Computed values

Experiment gives BPS4 (alloy, Ibam) a band gap of 3.3 eV (UV-vis-NIR spectroscopy). According to PBEsol, BPS$_{4}$ [I$\bar{4}$] has a calculated minimum direct energy gap of 2.242 eV. In experiments on GaN (P63mc), the band gap is 3.4 eV (wurtzite, at Γ). According to LDA, GaN has a calculated minimum direct energy gap of 1.844 eV. According to HSEsol, the (100) surface of GeSc$_{2}$Se$_{2}$Te$_{2}$ [Imm2] (slab thickness = 8.4 Å) has a calculated minimum direct energy gap of 1.039 eV. According to PBE0@PBE, the (10$\bar{1}$0) surface of Mg$_{4}$PBr$_{5}$ [P$\bar{6}$2m] (slab thickness = 20.4 Å) has a calculated minimum direct energy gap of 3.987 eV. In the lab, MgZnO2 (alloy, P63mc) shows a band gap of 4.5 eV (film). According to PBE0@PBE, MgZnO$_{2}$ [R$\bar{3}$m] has a calculated minimum direct energy gap of 5.567 eV. Measurements on bulk GaIn3As4 (alloy, F-43m) find a band gap of 0.57 eV (13 K, photoluminescence). According to PBE, the (11-20) surface of GaIn3As4 [R3m] (8.6 Å film) has a calculated minimum direct energy gap of 0.850 eV. At the WC level, the (010) surface of SnGeS2 [Cm] (5.8 Å film) shows a calculated minimum direct energy gap of 0.458 eV. At the PBEsol level, the (010) surface of Ge$_{2}$N$_{2}$O [Cmc2$_{1}$] (slab thickness = 8.8 Å) shows a calculated minimum direct energy gap of 1.532 eV.